Computed values

When CrB-type ZrSi (+2.25% uniaxial strain along [100]) is calculated with r2SCAN meta-GGA, the cell volume per atom is 18 A^3/atom. Experiment gives unstrained ZrSi (Cmcm) a volume of 17.49 Å³/atom (diffraction). We ran HSE06 hybrid DFT on Pt3Ni (space group P4/mmm) (remark: doubtful: it includes the strain energy of another functional's geometry) and found that its E_f is -0.2 eV atom⁻¹. We ran TM on body-centered tetragonal In (+1% uniaxial strain along [001]) and found that its mean density of states in a window of roughly ±0.2 eV centred on E_F is 0.406 states/eV per atom and its ⟨v_F⟩ is 16.26 10⁵ m/s. We ran DFT (PBEsol) on Sc2O3 (space group R-3c) and found that its volumetric mass density is 3.957 g/cc, its average nearest-neighbor distance ⟨d_NN⟩ is 2.060 Å, its length of lattice vector a is 5.322 Å, its lattice parameter c is 14.15 Å and its closest interatomic contact involving scandium is 2.060 Å. Measurements on Sc2O3 (Ia-3) find a density of 3.86 g/cm³ (calculated theoretical (pore-free) density).